Calculated properties

compound	space group	functional	calculated bandgap [eV]	experiment
Os2ReNb	P4/mmm	r²SCAN	0.0	-
Bi3O4I	P4/mmm	HSE	2.2	-
NaH2P3O6F6	P1	evGW0	10.9	-
Ni2In-type AlZr2	-	r²SCAN	0.0	AlZr2 (phase not stated): band gap 0 eV (metallic, no gap)
SnBiRb4I3	P-3m1	HSE	0.3	-
ordered Hg0.5Cd0.5O	C2/m	HSE	1.9	-
Tl2PbCr2O8	R-3m	HSE	2.9	-
ThCoF6	R-3	r2SCAN+U	4.0	-
ScO3H3	R-3	DD-r2SCANH	9.0	-
V2Cs3F9	Ama2	r2SCAN+U	1.9	-
WK4O4Te	Cm	HSE	3.0	-
BaAu2S2	I41/amd	HSE	2.5	optical gap 2.49 eV (at an unstated temperature)
ordered Mg1.5Zn0.5MnP2	P3m1	r2SCAN+rVV10	1.0	-
YBaKCl6	P-6	r2SCANh	5.6	-
SnCsBrCl2	P4/mbm	HSE	1.1	SnCsBrCl2 (alloy, Pm-3m): band gap 2.42 eV (diffuse reflectance)
cubic LuKRb2F6	-	HSE	8.0	-